Crystal & Space group & System & Theory & Remark & Result & observed \\
\hline
Ag$_{2}$ZnPbS$_{4}$ & I-42m & +2.4% biaxial strain in the (100) plane & PBEsol & doubtful & near-Fermi-level density of states (DOS, window half-width ≈ 0.2 eV) 0.277 states/eV per atom & - \\
CdMnS$_{2}$ & R-3m & - & MACE-MPA-0 (machine-learned potential) & - & volume per atom 19.4 Å³/atom & - \\
Ni$_{4}$AgCuSn$_{2}$ & Pm & - & PET-OMat-S (machine-learned potential) & - & volume per atom 14.1 Å³/atom & - \\
BiAgO$_{2}$ & R-3m & - & PBEsol & - & B$_{0}$ 98 GPa & - \\
Sn$_{2}$CdO$_{3}$ & Cmm2 & on the lattice of Sn2CuO3 & optB86b-vdW & - & near-Fermi-level density of states (DOS, window half-width ≈ 0.4 eV) 0.087 states/eV per atom & - \\
SnCu$_{3}$O$_{4}$ & P3m1 & - & PBE & - & calculated band gap 0.00 eV & - \\
Zr$_{6}$TiTe$_{2}$ & P-62m & - & LDA & - & near-Fermi-level density of states (DOS, window half-width ≈ 0.2 eV) 0.779 states/eV per atom & - \\
SnSeTe & - & sheet & PBE & doubtful & work function Φ 5.39 eV & - \\
Ge2SSe & Amm2 & - & HSE06@PBE & - & calculated minimum direct band gap 1.178 eV & Ge2SSe (alloy, Pnma): smallest direct gap = 1.38 eV (polarised absorption and photoreflectance) \\
Pt2SSe3 & P21/m & -0.5% uniaxial strain along [001] & PBE+D3(BJ) & - & maximum distance from Pt to its first-shell neighbors 2.527 Å; mean transverse strain ε$_{trans}$ 0.205 % & - \\
1T-HfS$_{2}$ & P-3m1 & +0.75% shear strain between [1-100] and [0001] & PBE+D3(BJ) & - & E(ε) − E(0) 0.048 meV/atom; shear stress τ 0.099 GPa & - \\
GeSi$_{3}$ & Pmm2 & at 2 GPa & GFN1-xTB (tight binding) & - & volume per atom 22.0 Å³/atom & - \\
SnSi4Ge5 & Cm & - & PBE+rVV10L & doubtful: it includes the strain energy of another functional's geometry & formation energy from the elements 0.06 eV per atom & - \\
Al2InN3 & Cmc21 & +3% biaxial strain in the (001) plane & MACE-MPA-0 (machine-learned potential) & - & E(ε) − E(0) 24.59 meV/atom; average in-plane stress (σ$_{xx}$ + σ$_{yy}$)/2 (tensile > 0) 9.947 GPa & - \\
Ga$_{4}$Al$_{2}$N$_{3}$P$_{3}$ & Cm & -3% biaxial strain in the (100) plane & PBEsol & - & maximum distance from Ga to its first-shell neighbors 2.344 Å; strain along the (100) plane normal 2.575 % & - \\
MgZnTe$_{2}$ & P3m1 & - & LDA & without LO-TO splitting & highest Γ-point phonon frequency 273 cm^-1 & - \\
Cu$_{2}$ClI & R-3m & - & LDA & - & volume per atom 18.2 Å³/atom & - \\
Rb$_{2}$Ca$_{2}$Cl$_{5}$Br & Cmmm & on the lattice of Cs2Ca2Cl5Br & PBE0@PBE & - & calculated minimum direct band gap 6.703 eV & - \\
rock salt GeSe & - & - & PBEsol & - & lattice parameter a 5.555 Å; D$_{calc}$ 5.874 g cm⁻³; mean distance to the closest neighbouring atom 2.778 Å & a = 5.73 Å (high-temperature cubic B1); GeSe (orthorhombic, Pnma): density = 5.56 g/cm³ \\
zinc blende CdTe & - & +1.2% uniaxial strain along [001] & PBEsol & - & volume per atom 33.9 Å³/atom & unstrained CdTe (F-43m): volume = 34.01 Å³/atom (diffraction) \\
beta-tridymite SiO$_{2}$ & P6$_{3}$/mmc & -1.6% biaxial strain in the (10-10) plane & r2SCAN & - & average electron effective mass 0.61 m_0 & SiO2 (amorphous): electron mass = 0.5 m_e (film, tunnelling effective mass, thermally grown thin oxide, Fowler-Nordheim tunnelling) \\
GaSc$_{3}$N$_{4}$ & Pmm2 & at 8 GPa & PBE & - & lattice parameter a 3.562 Å; unit-cell edge length b 4.454 Å; lattice parameter c 6.293 Å; D$_{calc}$ 4.335 g cm⁻³; mean distance to the closest neighbouring atom 2.050 Å; min. Sc–1NN distance 2.043 Å & - \\
GaAlAsSb & Pmm2 & - & PET-OMat-S (machine-learned potential) & - & B$_{0}$ 53 GPa & - \\
In$_{2}$AlN$_{3}$ & I-4m2 & on the lattice of Ga2AlN3 & PBEsol & doubtful & average ε$_{∞}$ 6.253; directionally averaged long-wavelength refractive index 2.501 & - \\
Ta2NbAl9 & Fmmm & - & PBE & - & near-Fermi-level density of states (DOS, window half-width ≈ 0.4 eV) 0.181 states/eV per atom & - \\
CoPd3Si8 & R-3m & - & PET-OMat-S (machine-learned potential) & doubtful: it relaxed to a cell whose proportions differ from the given one's by over 8% & B$_{0}$ 132 GPa & - \\
WSnS$_{4}$ & Imma & -0.5% uniaxial strain along [010] & r2SCAN & - & lattice parameter a 6.775 Å; unit-cell edge length b 7.570 Å; lattice parameter c 10.68 Å; D$_{calc}$ 5.223 g cm⁻³; mean distance to the closest neighbouring atom 2.436 Å; min. Sn–1NN distance 2.622 Å & - \\
SrVF$_{5}$ & C2/c & - & PBE+U & - & magnetic moment per atom 0.00 μ_B/atom & - \\
D03-ordered Fe$_{3}$Al & - & - & PBE & - & magnetic moment per atom 1.50 μ_B/atom & saturation moment per atom = 1.3 μB \\
Co$_{4}$HfZrSi$_{4}$ & C2/m & -1% biaxial strain in the (100) plane & PET-OMAD-S (machine-learned potential) & - & volume per atom 12.9 Å³/atom & - \\
TaNbAsP & Imm2 & at 10 GPa & LAK & - & near-Fermi-level density of states (DOS, window half-width ≈ 0.2 eV) 0.139 states/eV per atom & - \\
TiO$_{2}$ & P6$_{2}$22 & at 6 GPa & PBE & - & lattice parameter a 5.571 Å; lattice parameter c 6.259 Å; D$_{calc}$ 2.365 g cm⁻³; mean distance to the closest neighbouring atom 1.794 Å & TiO2 (rutile, P42/mnm) at ambient pressure: density = 4.25 g/cm³ \\